{"compound": "wurtzite BeO", "space_group": "P63mc", "method": "DD-r2SCANH", "calculated band-gap energy [eV]": 11.73, "experiment": "band gap = 10.6 eV (wurtzite)"}
{"compound": "ZnGa", "space_group": "Cmcm, #63", "method": "revTPSS", "mean atomic volume [Å³ per atom]": 15.6}
{"compound": "Zr4ON4", "space_group": "C2/m, #12", "method": "r2SCAN", "mean atomic volume [Å³ per atom]": 13.2}
{"compound": "Ba2MnZn2As2O2 (118) surface", "space_group": "I4/mmm, #139", "method": "r2SCAN", "vacuum work function [eV]": 2.81}
{"compound": "Cs2ZnBr4", "space_group": "Pnma", "system": "(102) surface", "method": "r2SCAN+rVV10", "surface energy per unit area [J m-2]": 0.21}
{"compound": "Tl2Ba3O6", "space_group": "I4/mmm, #139", "method": "r2SCAN", "bulk modulus B [GPa]": 86}
{"compound": "CrVO4-type AlPO4", "method": "r2SCAN+rVV10", "mean atomic volume [Å³ per atom]": 9.6, "experiment": "AlPO4 (P3121): volume = 12.89 Å³/atom (diffraction)"}
{"compound": "Hf2Ta2C3", "space_group": "C2/m, #12", "system": "helium interstitial", "method": "r2SCAN", "Eb of one added He atom [eV]": -3.36, "relaxation volume of one He interstitial [Å³]": 5.2, "net cell magnetic moment change ΔM for one added He atom [Bohr magnetons]": 0.00}
{"compound": "Pd5AlP (112) surface", "space_group": "P4/mmm, #123", "method": "the study of adsorption in HSE06 (starting from r2SCAN's structures)", "E_ads(H) from HSE06 [eV]": -0.77, "E_ads(S) from HSE06 [eV]": -1.258, "difference in adsorption energies (H minus S) at the HSE06 level [eV]": 0.48}
{"compound": "Sr2Ni5Zn12", "space_group": "R-3m, #166", "system": "compare: elements", "method": "LDA", "V_LDA [Å³ per atom]": 14.34, "energy of formation ΔEf (DFT-LDA) [eV/atom]": -0.241}
{"compound": "MgZnS2", "space_group": "P-4m2, #115", "method": "r2SCAN, without spin-orbit coupling, over all directions", "average electron effective mass [m_0]": 0.25}
{"compound": "chalcopyrite CuBSe2", "space_group": "I-42d", "method": "DD-r2SCANH with spin-orbit coupling", "DD-r2SCANH minimum direct gap minus fundamental gap [eV]": 0.00}
{"compound": "MgZn2Se3", "space_group": "Cc, #9", "method": "an optimally tuned hybrid with spin-orbit coupling", "calculated band-gap energy [eV]": 3.58}
{"compound": "K3GdBr6", "space_group": "C2, #5", "method": "r2SCAN+rVV10", "mean atomic volume [Å³ per atom]": 38.6}
{"compound": "IrB2", "space_group": "C2/m, #12", "method": "r2SCAN", "mean atomic volume [Å³ per atom]": 9.3}
{"compound": "SrCd15Zn8Se16S8", "space_group": "P1", "method": "HSEsol", "calculated SOC-corrected band gap [eV]": 1.91, "mass density [g/cc]": 5.27, "E_compound − E_competing phases [meV per atom]": 42}